Tb4Sb3 (I-43d): theory against experiment

Volume. Calculations give 27.46 Å³/atom with r2SCAN+rVV10 and 27.94 Å³/atom with DFT-r2SCAN. Experiment gives 27.44 Å³/atom (diffraction).